First-principles data

Task: estimate the PBE0@PBE result for a free-standing 2D crystal of lead monoxide (+0.5% uniaxial strain along a shortest lattice vector).
Answer: calculated minimum direct band gap 4.668 eV

Q: What does PET-OMAD-S (machine-learned potential) give for beta-Ag₈SnSe₆?
A: The volume is 22.0 Å³ per atom.
Measurements on it find a volume of 22.80 Å³/atom (diffraction).

Q: What does PET-OMAD-S (machine-learned potential) give for gamma-cuprous bromide in F4̄3m (-1% uniaxial strain along [111]) (remark: without LO-TO splitting)?
A: The highest Γ-point phonon frequency is 145 cm⁻¹.
Experiment gives unstrained CuBr (F-43m) a highest zone-centre phonon of 135 cm⁻¹ (77 K, inelastic neutron scattering).

Q: What does TPSS give for Mo₃SiC₄ in P4̄3m?
A: The volume is 12.3 Å³ per atom.